1. HfZrGe2O8 (space group Amm2, no. 38), in the HfZrTi2O8 lattice: SCAN computed electronic band gap 1.15 eV
2. Pd2GeSi (space group Pmc2_1, no. 26), +2.25% [001]/[010] shear strain: r2SCAN meta-GGA N(E) within ~0.2 eV of E_F 0.240 states/eV per atom
3. ZnCdSc4O8 (space group F-43m, no. 216): MACE-MPA-0 (machine-learned potential) volume per atom 12.8 Å³/atom
4. CrAl5 (space group P6_322, no. 182), (0001) plane strained biaxially by +0.75%: MACE-MPA-0 (machine-learned potential) energy relative to the unstrained structure 0.922 meV atom⁻¹, avg. in-plane stress (+ = tension) 1.312 GPa
5. Zn3Au3GaSb (space group R3m, no. 160): DFT (PBE) heat of formation -0.05 eV atom⁻¹
6. rock-salt TiN (space group Fm-3m): DFT (PBE) bulk modulus K 277 GPa [measured: bulk modulus 277 GPa]
7. zinc silicon nitride (ZnSiN2) (space group R3m, no. 160): r2SCAN meta-GGA CBM effective mass 0.25 m_e
8. K3Sb (space group P63/mmc), -1% biaxial strain in the (0001) plane: DFT (PBEsol) energy relative to the unstrained structure 0.995 meV atom⁻¹, avg. in-plane stress (+ = tension) -0.370 GPa
9. ZrTi3O8 (space group C222, no. 21): DFT (PBE) lattice parameter a 5.448 Å, unit-cell edge length b 10.03 Å, lattice constant c 5.456 Å, calculated density 4.042 g/cc, mean nearest-neighbour distance 1.956 Å, minimum first-shell distance around Ti 1.926 Å
10. CdAl4 (space group R-3m, no. 166), +1% [11-20] uniaxial strain: DFT (PBEsol) energy relative to the unstrained structure 0.234 meV atom⁻¹, applied uniaxial stress (σ > 0 for tension) 0.312 GPa
11. Li3Ga (space group Fm-3m): DFT (PBE) bulk modulus K 27 GPa
12. wurtzite MgO (space group P63mc): r2SCAN meta-GGA computed lowest direct band-gap energy E_dir 4.089 eV [measured: MgO (rocksalt, Fm-3m): band gap 7.5 eV (direct)]
13. Mg3NH3 (space group Pm-3m, no. 221): DFT-LDA CBM effective mass 0.32 m_e
14. rutile hafnium dioxide, +1.2% [100] uniaxial strain: DFT (PBEsol) lattice constant c 3.194 Å, calculated density 9.418 g/cc, mean nearest-neighbour distance 2.078 Å, minimum first-shell distance around Hf 2.078 Å, distance from Hf to its farthest first-shell neighbor 2.080 Å, mean strain normal to the load axis -0.457 % [measured: unstrained HfO2 (phase not stated): density 10.01 g/cm³]
15. V3Ti2Ge3 (space group P6_3/mcm, no. 193): revTPSS (remark: doubtful: it includes the strain energy of another functional's geometry) heat of formation -0.48 eV atom⁻¹
16. GeSSe, freestanding sheet, in the SnSSe lattice: DFT-LDA (remark: doubtful) hole effective mass m_h* harmonically averaged over directions 0.436 m_e
17. HfZrTi2O8 (space group P422, no. 89): DFT (PBEsol) CBM effective mass 3.01 m_e
18. orthorhombic chromium monoboride, -1% [010] uniaxial strain: r2SCAN+rVV10 N(E) within ~0.2 eV of E_F 0.605 states/eV per atom, average v_F 3.599 10⁵ m/s, energy relative to the unstrained structure 1.505 meV atom⁻¹, applied uniaxial stress (σ > 0 for tension) -5.998 GPa
19. MgCdSnGeO6 (space group R3, no. 146), +2% [1-100] uniaxial strain: r2SCAN meta-GGA CBM effective mass 0.25 m_e
20. CoNiSi4 (space group R-3m, no. 166), -2% [11-20] uniaxial strain: MACE-MPA-0 (machine-learned potential) volume per atom 13.1 Å³/atom
21. La2IrAuSi2 (space group Imm2, no. 44): PET-OMAD-S (machine-learned potential) volume per atom 22.0 Å³/atom
22. LaOBiS2 (space group P4/nmm), +1.5% uniaxial strain along [110]: LDA (VWN) hole effective mass m_h* harmonically averaged over directions 1.677 m_e
23. aluminum thiophosphate (AlPS4) (space group I222, no. 23): PBE+D3(BJ) volume per atom 23.6 Å³/atom [measured: AlPS4 (P222): volume 23.99 Å³/atom (diffraction)]
24. RuCo3Si4 (space group R3), +2% biaxial strain in the (0001) plane: DFT (PBEsol) strain perpendicular to the (0001) plane -1.602 %
25. Pb6C5Ge (space group P3m1, no. 156): rVV10 volume per atom 21.8 Å³/atom
26. CdZn5O6 (space group Pmm2, no. 25), (001) plane strained biaxially by +1.6%: DFT (PBE) hole effective mass m_h* harmonically averaged over directions 0.213 m_e, energy relative to the unstrained structure 1.768 meV atom⁻¹, avg. in-plane stress (+ = tension) 1.357 GPa
27. NiPt (space group Pm-3m, no. 221): DFT (PBEsol) heat of formation -0.01 eV atom⁻¹ [measured: NiPt (P4/mmm): formation enthalpy -19 kJ/mol (298 K, calorimetry)]
28. MnPtSb (space group P4_2/mmc, no. 131): r2SCAN meta-GGA heat of formation -0.46 eV atom⁻¹
29. palladium (Pd) (space group Fm-3m, no. 225): DFT (PBEsol) lattice parameter a 3.881 Å, calculated density 12.09 g/cc, mean nearest-neighbour distance 2.744 Å, shortest interatomic distance involving Pd 2.744 Å [measured: a = 3.887 Å (polycrystal, energy dispersive XRD), density 12.02 g/cm³ (at STP)]
30. niobium oxide arsenate (NbAsO5) (space group P4/nmm, no. 129): BLYP (remark: doubtful) hole effective mass m_h* harmonically averaged over directions 2.486 m_e
31. zinc-blende CdTe (space group F-43m), -1% uniaxial strain along [111]: DFT (PBEsol) energy relative to the unstrained structure 0.606 meV atom⁻¹, applied uniaxial stress (σ > 0 for tension) -0.501 GPa
32. Bi7Sb (space group R3m, no. 160): DFT (PBE) volume per atom 36.4 Å³/atom